Calculated properties

DFT (PBEsol) predicts that Pb₂OBr₂ in #65 has a computed band gap of 1.02 eV.
SevenNet-0 (machine-learned potential) predicts that CuZnSn₂O₆ in #146 has a lowest optical phonon at the zone centre (negative if imaginary) of 67.41 cm⁻¹.
DFT (r2SCAN) gives ScAuGe in #186 (external pressure of 5 GPa) a lattice constant a of 4.280 Å, a lattice constant c of 6.775 Å, a density of 9.717 g/cm³, a mean distance to the nearest neighbour of 2.645 Å, a shortest distance from Au to its first shell of neighbours of 2.561 Å and a longest distance from Au to its first shell of neighbours of 2.813 Å. Measurements on ScAuGe (P63mc) at ambient pressure find a = 4.308, c = 6.846 Å (X-ray diffraction).
DFT (r2SCAN) predicts that HgSe in #225 (with the lattice vectors of PbSe) has a density of states within about 0.2 eV of the Fermi level of 0.669 states/eV per atom, a mean Fermi velocity of 4.614 10⁵ m/s, an elastic constant C11 of 4.30 GPa, an elastic constant C12 of 23.88 GPa and an elastic constant C44 of 16.85 GPa.
DFT (PBE) predicts that ordered Zr₀.₅Hf₀.₅O₂ in #119 has a computed band gap of 4.04 eV.
DFT (r2SCAN) predicts that Ni3GeSi2 in Pm (+1% uniaxial strain along [001]) (remark: doubtful: the k-mesh, or the interpolation on it, may be too coarse) has an energy relative to the unstrained cell of 0.458 meV/atom and a uniaxial stress, positive in tension of 0.808 GPa.
DFT (PBEsol) gives Co in #229 a net magnetic moment of 1.70 μB per atom. When Co (Im-3m) is measured, the saturation moment per atom is 1.41 μB (bcc).
DFT (PBEsol) gives AgKTa₂S₆ in #65 a volume of 20.5 Å³ per atom.